Simulation summary

At the DFT-PBEsol level, O3-ScNaO2 shows an elastic constant C33 of 175.4 GPa, an elastic constant C44 of 51.38 GPa, a Poisson's ratio from the Hill-averaged bulk and shear moduli of 0.223, a longitudinal wave velocity of the polycrystalline aggregate of 7.695 km s⁻¹, a polycrystalline shear wave velocity of 4.595 km s⁻¹ and a θD from elastic constants of 668.4 K.
In experiments on Al (Fm-3m), the volume is 16.41 Å³/atom (diffraction). According to DFT-r2SCAN, fcc Al has an average volume per atom of 15.9 Å³/atom.
According to DFT-PBEsol, zincblende SnC has an average volume per atom of 15.9 Å³/atom.
In the lab, CaSi2 (layered Zintl phase, R-3m) shows a highest zone-centre phonon of 415 cm⁻¹ (powder, Raman spectroscopy). According to DFT-PBEsol, 3R-CaSi2 in R-3m, rhombohedral (remark: without LO-TO splitting) has a top zone-centre optical mode of 419 1/cm.